When tetragonal Cs2SrZnBi2 [P-4m2] is calculated with HSE06, the calculated direct gap Eg,dir is 0.661 eV and the directionally averaged hole effective mass (harmonic mean) is 0.522 m₀. We ran HSE06 on cubic HfPtSi [F-43m] and found that its calculated direct gap Eg,dir is 2.832 eV. We ran HSE06 on trigonal BeZnSeTe [P3m1] and found that its calculated direct gap Eg,dir is 2.303 eV. When hexagonal ScAl2N3 [P-6m2] (-0.75% uniaxial strain along [1-100]) is calculated with HSE06, the calculated direct gap Eg,dir is 3.737 eV, the E(ε) − E(0) is 0.364 meV/atom and the uniaxial stress σ (positive in tension) is -1.289 GPa. When monoclinic Sr2Sb2O2S3 [C2/m] is calculated with BEEF-vdW, the calculated direct gap Eg,dir is 1.297 eV. Experiment gives Sr2Sb2O2S3 (P21/c) a band gap of 2.44 eV (powder, diffuse reflectance). We ran HSE06 on tetragonal BaSr2Hf3O9 [P4/mmm] and found that its calculated direct gap Eg,dir is 5.545 eV. When monoclinic YSeO3F [P2_1/m] (-0.75% uniaxial strain along [100]) is calculated with GW (G0W0@r2SCAN), the calculated direct gap Eg,dir is 6.782 eV. We ran HSE06 on Cd2MgSeTe2 [P3m1] and found that its calculated direct gap Eg,dir is 1.383 eV. When scheelite-type YVO4 is calculated with mBEEF, the calculated direct gap Eg,dir is 3.141 eV. Measurements on YVO4 (I41/amd) find a band gap of 3.8 eV. We ran rSCAN on tetragonal LiHg2AlSe4 [I-4] and found that its calculated direct gap Eg,dir is 1.399 eV. When cubic Ca6SnO8 [Fm-3m] (at 4.5 GPa) is calculated with mTASK, the calculated direct gap Eg,dir is 5.805 eV. When trigonal ScAl3N4 [P3m1] (-0.5% biaxial strain in the (0001) plane) is calculated with r2SCAN+rVV10, the calculated direct gap Eg,dir is 3.336 eV. When trigonal Cd2SnSSe2 [P3m1] (on the lattice of Cd2ZnSSe2) is calculated with HSE03, the calculated direct gap Eg,dir is 1.254 eV. We ran PBE0-1/3 on monoclinic BiSb3S6 [Pm] and found that its calculated direct gap Eg,dir is 1.968 eV. We ran r2SCANh on orthorhombic Cu2CdTiS2Se2 [Fmm2] and found that its calculated direct gap Eg,dir is 1.573 eV. When tetragonal Y2SiMoO8 [I-4] (+2.4% biaxial strain in the (001) plane) is calculated with HISS+SOC, the calculated direct gap Eg,dir is 4.458 eV. We ran HSE06 on trigonal ZrSi2O6 [P-31m] (on the lattice of ZrGe2O6) and found that its calculated direct gap Eg,dir is 5.063 eV. We ran HISS+SOC on orthorhombic Cs2AgAs [Cmcm] (+1.5% biaxial strain in the (001) plane) and found that its calculated direct gap Eg,dir is 1.817 eV. We ran HSE06 on orthorhombic MgSiPSb [I2_12_12_1] (on the lattice of MgSiPAs) and found that its calculated direct gap Eg,dir is 1.011 eV. We ran HSE06+D3(BJ) on Se2S [C2] (+2.4% biaxial strain in the (010) plane, other dimensions held) and found that its calculated direct gap Eg,dir is 2.087 eV. When orthorhombic CN [Pnnm] is calculated with optB88-vdW, the calculated direct gap Eg,dir is 4.667 eV. We ran RS-DDH on Mg4SnSiO8 [P3m1] and found that its calculated direct gap Eg,dir is 6.262 eV. We ran r2SCAN on monoclinic CaCdH2O2F2 [Pm] and found that its calculated direct gap Eg,dir is 3.867 eV. We ran r2SCAN+D3(BJ) on InGa7Se6S2 [P3m1] (+2% uniaxial strain along [11-20], other dimensions held) and found that its calculated direct gap Eg,dir is 1.177 eV. We ran r2SCAN on tetragonal Ga2AlNP2 [I-4m2] (-3.6% biaxial strain in the (001) plane) and found that its calculated direct gap Eg,dir is 0.685 eV. We ran mTASK on tetragonal Pb3In2O5Se [P4/mmm] and found that its calculated direct gap Eg,dir is 1.823 eV. We ran mBEEF on orthorhombic RbNa2H3 [Immm] and found that its calculated direct gap Eg,dir is 4.064 eV. We ran HSE06 on rhombohedral Sr2OS [R-3m] and found that its calculated direct gap Eg,dir is 3.979 eV. When orthorhombic TiSiO4 [Pmc2_1] is calculated with evGW0@PBEsol, the calculated direct gap Eg,dir is 5.750 eV. When tetragonal Sr2ZnTe2F2 [P-4m2] (+2.4% biaxial strain in the (100) plane) is calculated with HSE06, the calculated direct gap Eg,dir is 2.319 eV. We ran HSEsol on cubic Zr3TiO8 [P-43m] (+1.6% biaxial strain in the (001) plane) and found that its calculated direct gap Eg,dir is 5.024 eV. We ran CAM-B3LYP on orthorhombic InAl2P2As [Imm2] and found that its calculated direct gap Eg,dir is 4.712 eV.